Computed values

MgN4Sn3 (Pm-3m) by PET-OMat-S (machine-learned potential) -> volume 13.0 Å³/atom
SbGaSeTe2 (R3m) by WC -> density of states within about 0.2 eV of the Fermi level 0.146 states/eV per atom
lithium hexafluorohafnate (P-31m), pressure: 6 GPa by rev-vdW-DF2 -> volume 10.2 Å³/atom; vs expt.: Li2HfF6 (P-31m) at ambient pressure: volume 11.06 Å³/atom (293 K, diffraction)
Pb3SnSe2Te2 (R3m) by r2SCAN -> volume 31.5 Å³/atom
AlMnO3 (R-3) by SevenNet-0 (machine-learned potential) (remark: not the ground state; without LO-TO splitting) -> highest zone-center phonon frequency 539 cm-1
cadmium bromide, sheet, +2% in-plane uniaxial strain perpendicular to the shortest lattice vector by r2SCAN -> energy relative to the unstrained cell 1.220 meV/atom, uniaxial stress, positive in tension 0.508 N/m
La2SbSe (Imma) by PBEsol -> density of states within about 0.4 eV of the Fermi level 0.435 states/eV per atom, energy relative to the P4/mmm order -8.823 meV/atom
S6SeTeV4 (P1) by HSE06+D3(BJ) -> net magnetic moment 0.33 μB/atom